Simulation summary

orthorhombic MnGaNO (Pca21) | mBJ (remark: not the ground state) | magnetization M: 1.25 μB/atom
cubic Ti3Si (Fm-3m) | DFT-PBEsol | magnetization M: 0.36 μB/atom
RbMnCl3 (P4/mbm), spins up-up-down | DFT-PBEsol | magnetization M: 0.33 μB/atom
cubic trimanganese silicide (Fm-3m), (001) in-plane biaxial strain of +1% | MVS | magnetization M: 1.78 μB/atom
SrNiSb2O6 (R3) | DFT-PBEsol | magnetization M: 0.20 μB/atom
Hf2Co3Ni4 (C2/m), -2.4% biaxial strain in the (010) plane, other dimensions held | DFT (r2SCAN) | magnetization M: 0.46 μB/atom
tetragonal Co2NiSn (P4/mmm) | DFT (r2SCAN) | magnetization M: 0.83 μB/atom
CeRu2As2 (I4/mmm) | DFT-PBEsol | magnetization M: 0.08 μB/atom [experiment: saturation moment per atom = 0.234 μB (powder, in a saturating field, along c, 2 K, high-field magnetisation along the easy axis)]
rhombohedral TaNbRuCo3 (R3m), (11-20) in-plane biaxial strain of +0.8% | DFT-PBEsol (remark: doubtful) | magnetization M: 0.09 μB/atom
Ba2CoZnO2S2 (P3m1), +3.6% biaxial strain in the (0001) plane | hybrid DFT (HSE06) | magnetization M: 0.38 μB/atom
tetragonal CoPtNiGa (P4/nmm) | DFT (LDA) | magnetization M: 0.38 μB/atom
cubic NpGa2 (Fd-3m) | DFT (LDA) | magnetization M: 1.34 μB/atom